DFT results

We ran r2SCAN on Y3ErNi4Sb4 in P-43m and found that its net moment is 0.2 μB per atom.

We ran HSE03 on a two-dimensional structure of P1 S3 Ti1 in R-3 (1 layer) (remark: doubtful) and found that its net moment is 0.3 μB per atom.

When Co3 Mn1 in Pmmm is calculated with PBE, the net moment is 1.2 μB per atom. Experiment gives Co0.75Mn0.25 (alloy, Fm-3m) a saturation moment per atom of 0.5 μB (magnetisation).

When Mn2V2O7 in C2/m is calculated with WC, the net moment is 0.9 μB per atom.

When Ni1 P1 S4 in C2/m is calculated with LDA, the net moment is 0.0 μB per atom.

We ran r2SCAN on the (110) Nb1 O4 V1 surface in I4₁md (7.0 Å film) and found that its net moment is 0.2 μB per atom.

When the (110) Al2 Co1 Mn1 surface in P4/mmm (5.9 Å film) is calculated with PBEsol, the net moment is 0.8 μB per atom.

When the (100) surface of CrTaO4 in Cmmm (12.9 Å film) is calculated with vdW-DF-C09, the net moment is 0.5 μB per atom.

We ran PBEsol on Co2NiAl in I4/mmm and found that its net moment is 0.7 μB per atom.

We ran PBE on the (110) Eu1 Mg1 surface in Pm-3m (11.3 Å film) and found that its net moment is 3.6 μB per atom.

When the (001) monoclinic NiWO₄ surface (9.7 Å film) is calculated with PBE+U, the net moment is 0.3 μB per atom.

When a two-dimensional structure of Fe1 H4 Mn1 O4 in P2/m (2 layers) is calculated with rVV10 (remark: not the ground state), the net moment is 0.9 μB per atom.